Calculations on Sc2IrAg (P4/mmm, no. 123) with OFR2 yield an electronic DOS in a window of about ±0.2 eV centered on the Fermi energy of 0.586 states/eV per atom and an average band velocity magnitude at E_F of 4.040 10⁵ m/s.
With r2SCAN, we obtain for CoCu2Sn2 (P3m1, no. 156) (at 16 gigapascals) an electronic DOS in a window of about ±0.2 eV centered on the Fermi energy of 0.355 states/eV per atom.
With r2SCAN-L, we obtain for Ti2PdNi3Al2 (P-4m2, no. 115) an electronic DOS in a window of about ±0.2 eV centered on the Fermi energy of 0.848 states/eV per atom.
With MS2, we obtain for ZrCuGaAl (Pmmm, no. 47) an electronic DOS in a window of about ±0.2 eV centered on the Fermi energy of 0.361 states/eV per atom and an average band velocity magnitude at E_F of 5.851 10⁵ m/s.
Calculations on ScPdCuSn (F-43m, no. 216) with WC yield an electronic DOS in a window of about ±0.2 eV centered on the Fermi energy of 0.374 states/eV per atom and an average band velocity magnitude at E_F of 5.410 10⁵ m/s.
With r2SCAN, we obtain for L12 Ni3Ge (Pm-3m) (-4.5% biaxial strain in the (111) plane) (remark: doubtful: the average over energy may be far from the value at the Fermi level itself, and can even change the other way) an electronic DOS in a window of about ±0.2 eV centered on the Fermi energy of 0.522 states/eV per atom.
Calculations on Hf3ScP4 (P3m1, no. 156) with TM yield an electronic DOS in a window of about ±0.2 eV centered on the Fermi energy of 0.313 states/eV per atom.
Calculations on hexagonal Mn3Sn (P63/mmc, no. 194) with HSE06 yield an electronic DOS in a window of about ±0.2 eV centered on the Fermi energy of 0.466 states/eV per atom, a spin polarisation near the Fermi level of -59.27 % and a maximum site-projected spin moment of 4.294 μ_B. Experiment gives it an ordered moment of 3 μB (hexagonal, AB-stacked breathing kagome, for Mn, neutron diffraction).
Calculations on V6Nb (R-3, no. 148) (lattice parameters set to Ta6Nb values) with r2SCAN yield an electronic DOS in a window of about ±0.2 eV centered on the Fermi energy of 1.819 states/eV per atom.
With LDA, we obtain for WMo2 (Fd-3m, no. 227) (lattice parameters set to WCr2 values) an electronic DOS in a window of about ±0.2 eV centered on the Fermi energy of 0.966 states/eV per atom.
Calculations on Hf2CoN (Cmcm) with HSEsol yield an electronic DOS in a window of about ±0.2 eV centered on the Fermi energy of 0.351 states/eV per atom.
Calculations on AgZr3 (I4/mmm, no. 139) with PBEsol yield an electronic DOS in a window of about ±0.2 eV centered on the Fermi energy of 1.120 states/eV per atom, an average band velocity magnitude at E_F of 2.884 10⁵ m/s, a direction-averaged ρλ of 11.79 10⁻¹⁶ Ω m², a resistivity–mean free path product in the basal plane of 11.67 10⁻¹⁶ Ω m² and a ρ_0λ along c of 12.03 10⁻¹⁶ Ω m².
Calculations on Ba2Sr2Zn (P4/mmm, no. 123) with LDA yield an electronic DOS in a window of about ±0.2 eV centered on the Fermi energy of 1.270 states/eV per atom.
Calculations on TiRh2In (Fm-3m, no. 225) with TM yield an electronic DOS in a window of about ±0.2 eV centered on the Fermi energy of 0.904 states/eV per atom and an average band velocity magnitude at E_F of 2.510 10⁵ m/s.
With HSEsol, we obtain for Mn2AlGe (I4mm, no. 107) (+1% uniaxial strain parallel to [110]) (remark: doubtful: the average over energy may be far from the value at the Fermi level itself, and can even change the other way) an electronic DOS in a window of about ±0.2 eV centered on the Fermi energy of 0.238 states/eV per atom.
Calculations on ZrGa2 (P6/mmm, no. 191) (under +1.5% shear between [0001] and [11-20]) with PBEsol yield an electronic DOS in a window of about ±0.2 eV centered on the Fermi energy of 0.186 states/eV per atom, a total energy per atom referenced to zero strain of 1.078 meV per atom and a shear component of the stress tensor of 1.331 GPa.